First-principles data

cubic pyrochlore Ca2Ta2O7, under uniaxial strain of +1.6% in the [111] direction; DFT (r2SCAN); electron band mass: 0.71 mₑ
GeSi5N8 in I-4; PET-OMAD-S (machine-learned potential); volume per atom: 9.9 Å^3/atom
Ir3Pd2 in I4/mmm; PBEsol+DMFT; maximum dynamically screened moment of a d shell in the paramagnetic state: 0.048 Bohr magnetons; maximum instantaneous local moment of a d shell: 0.806 Bohr magnetons; effective mass enhancement: 1.030
Sc2HfZr2Co2 in P1, -2% uniaxial strain along [100]; hybrid DFT (HSE06); calculated E_gap: 0.00 eV
C24H14N2O2Se2 in P21/c; HSEsol; calculated lowest direct band-gap energy E_dir: 1.599 eV
AuSb in P21/m; hybrid DFT (HSE06); enthalpy of formation: 0.02 eV/atom
URhGa5 in P4/mmm; SevenNet-l3i5 (machine-learned potential); volume per atom: 18.2 Å^3/atom
Sn3SiO8 in I-42m; hybrid DFT (HSE06); ρ_calc: 6.779 g/cc; mean distance to the closest neighbouring atom: 1.868 angstrom; lattice parameter along the a axis: 4.871 angstrom; c lattice constant: 10.57 angstrom; average distance from the Sn site to its first coordination shell: 2.087 angstrom
ZrSn2Se6 in P-31m; r2SCAN+D3(BJ); enthalpy of formation: -0.75 eV/atom
NiSnN2 in I-42d; MACE-MPA-0 (machine-learned potential); bulk elastic modulus: 110 GPa
Ag4Cu5Al3 in P3m1; AM05; average DOS within approximately ±0.4 eV of the Fermi level: 0.262 states/eV per atom
HfFeAl5 in P4/mmm, at 5 GPa; WC; average DOS within approximately ±0.2 eV of the Fermi level: 0.375 states/eV per atom
HfVSn2S8 in P3m1, spins ferromagnetic; r2SCAN+D3(BJ); average DOS within approximately ±0.4 eV of the Fermi level: 0.232 states/eV per atom; degree of spin polarisation around E_F: 84.94 %; maximum atom-resolved spin moment: 1.464 Bohr magnetons
KTlBiH in P3m1; PET-OMat-S (machine-learned potential); lowest ω_opt(Γ) (< 0 if imaginary): 65.29 cm⁻¹
NiZrGeAs in P4/nmm; DFT (PBEsol); net magnetization: 0.04 Bohr magnetons per atom
CdHgZn2S4 in I-42m, under uniaxial strain of +2% in the [001] direction; PET-MAD-S 1.6 (machine-learned potential); strain energy per atom: 1.156 meV atom⁻¹; uniaxial tensile stress (negative in compression): 0.843 GPa
C14H8AgP6O2 in P-1, at 3 GPa; rVV10; ρ_calc: 2.357 g/cc; mean distance to the closest neighbouring atom: 1.316 angstrom; average Ag-site bond length (4 nearest neighbors): 2.440 angstrom
LaFeSn2 in Cmcm; DFT (PBEsol); average DOS within approximately ±0.2 eV of the Fermi level: 1.134 states/eV per atom; degree of spin polarisation around E_F: -55.36 %; maximum atom-resolved spin moment: 1.496 Bohr magnetons
CuAl2O4 in Fd-3m, at 9 GPa; DFT (PBEsol); volume per atom: 9.1 Å^3/atom; vs expt.: CuAl2O4 (Fd-3m) at ambient pressure: volume 9.40 Å³/atom (diffraction)
Hf2NbS3Te3 in P3m1, biaxial ε_∥ = -1%, (0001) plane; r2SCAN+D3(BJ); volume per atom: 24.6 Å^3/atom
CuRh2Te4 in Fd-3m; MACE-MPA-0 (machine-learned potential); bulk elastic modulus: 79 GPa
Rh2Ga2Sn in P-3m1; DFT (PBEsol); bulk elastic modulus: 137 GPa
Cu2BiSbS2F4 in Amm2; DFT (PBEsol); median photon energy of the optical transitions: 4.915 eV
Ba2CuOsO6 in I4/m; TM; average DOS within approximately ±0.2 eV of the Fermi level: 0.673 states/eV per atom; degree of spin polarisation around E_F: 56.54 %; maximum atom-resolved spin moment: 0.956 Bohr magnetons
RuGa2 in Fddd, biaxial ε_∥ = +0.5%, (001) plane; B3PW91; calculated lowest direct band-gap energy E_dir: 1.851 eV
CsTlPdSe2 in Imm2; DFT (r2SCAN); enthalpy of formation: -0.74 eV/atom
NaAu3ZrTe4 in P-42m, (100) biaxial strain, ε_∥ = -3.6%, ε_⊥ = 0; PET-MAD-S 1.6 (machine-learned potential); strain energy per atom: 25.91 meV atom⁻¹; mean in-plane stress σ_∥ (positive = tensile): -3.816 GPa
RuNi3 in Pm-3m; rSCAN; average DOS within approximately ±0.2 eV of the Fermi level: 1.684 states/eV per atom
CaCu6Si2 in P4/mmm; PET-OMAD-S (machine-learned potential); lowest ω_opt(Γ) (< 0 if imaginary): 53.09 cm⁻¹
MgPtNiIn in F-43m, under uniaxial strain of +1% in the [111] direction; hybrid DFT (HSE06); average DOS within approximately ±0.2 eV of the Fermi level: 0.366 states/eV per atom; average Fermi velocity: 9.458 10⁵ m/s
SbTeBr in P3m1; rev-vdW-DF2; median photon energy of the optical transitions: 2.894 eV
Hf2ZrCrN4 in Pmmm; hybrid DFT (HSE06); enthalpy of formation: -1.50 eV/atom